With GGA-PBEsol, we obtain for lithium in Im-3m, No. 229 a DOS within ~0.2 eV of E_F of 0.482 states/eV per atom, an average v_F of 8.319 10⁵ m/s, a direction-averaged Drude plasma frequency of 6.724 eV and a product of resistivity and electron mean free path, averaged over directions of 9.375 10⁻¹⁶ Ω m². In the lab, it shows a plasma energy of 6.4 eV (Drude fit to optical data).

Calculations on Mo1 O6 Sr2 Ti1 in I4/m, No. 87 (biaxially strained by +2% in the (110) plane) with r2SCAN meta-GGA yield a DOS within ~0.2 eV of E_F of 0.292 states/eV per atom, a spin polarisation in the vicinity of the Fermi level of 74.65 % and a highest spin moment of any atom of 0.898 Bohr magnetons.

Calculations on LiZrPt2 in Fm-3m (at 4 GPa) with PW91 yield a DOS within ~0.2 eV of E_F of 0.477 states/eV per atom and an average v_F of 7.448 10⁵ m/s.

With r2SCAN meta-GGA, we obtain for Al2 Co1 Ir1 in Pmma, No. 51 a DOS within ~0.2 eV of E_F of 0.308 states/eV per atom.